Computed values

Ag3AsSe4 (Pmn2_1)
functional: an optimally tuned hybrid (PBE-based, with a spin-orbit correction)
computed direct–fundamental bandgap difference (optimally tuned hybrid functional): 0.02 eV

Ba3Ge2B6O16 (P-1)
functional: r2SCAN meta-GGA
frequency of the highest optical mode at q = 0 neglecting LO–TO splitting: 1379 cm-1
scattering efficiency S of the strongest band at Raman shifts from 120 to 400 cm⁻¹: 16.6 10⁻⁹ per cm and steradian
peak area of the strongest Raman mode in the 120–400 cm⁻¹ region normalized to the area of the entire spectrum: 8 %
total Raman scattering efficiency in the 120–400 cm⁻¹ range (excluding LO modes): 89.5 10⁻⁹ per cm and steradian

Mg2PtSi2 (C2/m)
functional: r²SCAN, from the Fermi surface
average plasma frequency: 4.49 eV

ScTe (P63/mmc), (20-21) surface
functional: r2SCAN meta-GGA
surface energy per unit area: 0.63 J/m²

YVO4 (I41/amd)
functional: r²SCAN+rVV10
V/N: 13.2 Å3/atom
experiment: volume = 13.28 Å³/atom (diffraction)

Ta5Si3N (P6_3/mcm)
functional: r2SCAN meta-GGA
net magnetization: 0.00 μB/atom

SrMg2Au (Cmcm), (041) surface
functional: r2SCAN meta-GGA
surface energy per unit area: 0.70 J/m²

CuTaO3 (C2/m)
functional: Boltzmann equation in r²SCAN+U
relative contribution of phonon coherences to the lattice thermal conductivity at 300 K (BTE, r2SCAN+U): 10.38 %
κ_L,max/κ_L,min (r2SCAN+U, 300 K): 2.82
r2SCAN+U phonon thermal conductivity at 300 K in the direction of poorest heat conduction: 1.81 W m⁻¹ K⁻¹
mean phonon Γ/ω (r2SCAN+U, 300 K): 2.9 %
Tr(κ_ph)/3 at 300 K from the phonon Boltzmann equation at the r2SCAN+U level: 3.10 W m⁻¹ K⁻¹

RbY3S4 (R-3m)
functional: r2SCAN meta-GGA
G: 36 GPa
Young's modulus (Y): 92 GPa

FeSbO4 (iron antimonate) (Cmmm)
functional: r²SCAN+U
formation energy from the elements: -1.69 eV atom⁻¹

Ni5Si3 (P6_3/mcm)
functional: r2SCAN meta-GGA
electrical resistivity due to phonon scattering at 300 K in the direction of highest conductivity (r²SCAN plus any spin-orbit coupling correction): 21.68 μΩ·cm

Ba8Zr3Sb4O24 (I4/mmm)
functional: r2SCAN meta-GGA
net magnetization: 0.00 μB/atom